Calculated properties

Fe (space group I4/mmm, No. 139), substitutional copper atom, 1 out of 32 by MACE-MPA-0 (machine-learned potential) (remark: doubtful) → substitution energy E_sub 0.5 eV
hexagonal WN (space group P-6m2, No. 187), (11-20) slab, film 4.3 angstroms in thickness by PBEsol → γ_surf 2.3 J/m^2
beta-GaS (space group P63/mmc), sheet, 2 layers by PBE+D3(BJ) → energy of cleavage 0.3 J/m^2
Fe1 Sb2, (001)-oriented slab, around 8 angstroms thick, outermost iron swapped out for nickel by PBE → density of states within about 0.2 eV of the Fermi energy 0.886 states/eV per atom, spin polarization around the Fermi energy -33.54 %, maximum spin magnetic moment on a single atom 1.575 Bohr magnetons
Fe1 Ni1 (space group P4/mmm, No. 123) by PBE → density of states within about 0.2 eV of the Fermi energy 1.159 states/eV per atom, spin polarization around the Fermi energy -57.62 %, maximum spin magnetic moment on a single atom 2.533 Bohr magnetons; vs lab value: Fe0.5Ni0.5 (alloy, Fm-3m): ordered moment 2.54 μB (single crystal, for Fe, 300 K, disordered, neutron scattering)
S1 Se1 Sn1 (space group Cm, No. 8), two-dimensional (2D) nanosheet, 1-layer-thick film by PBE+D3(BJ) → calculated band gap E_g 1.0 eV; vs lab value: S1 Se1 Sn1 (alloy, P-3m1): band gap 1.59 eV (nanostructure, diffuse reflectance)
ordered CdS0.75Te0.25 (space group R-3m, No. 166), substitutional indium on the cadmium site (next to 6 S), 1 out of 16 by PBEsol → density of states within about 0.4 eV of the Fermi energy 0.132 states/eV per atom
Ge1 Si1 Ti1 (space group C2/c, No. 15), (001) slab, film 4.4 angstroms in thickness by r2SCAN → γ_surf 1.6 J/m^2
As2 Pd1 (space group I4/mmm, No. 139), two-dimensional (2D) nanosheet, 1-layer-thick film by LDA → work function φ 4.7 eV
MoPt2-type VPt2 by PBEsol → density of states within about 0.2 eV of the Fermi energy 0.712 states/eV per atom, average Fermi velocity 4.496 10⁵ m/s
Na1 P1 Sn1 (space group P63mc, No. 186), (11-20) slab, film 7.7 angstroms in thickness by HSE06@PBE → calculated smallest direct gap 1.651 eV
ordered Sn0.2Si0.8C (space group P3m1, No. 156) by mBJ → calculated maximum bandgap in the neighbourhood of the Fermi energy 1.585 eV, calculated E_LUMO − E_HOMO 1.585 eV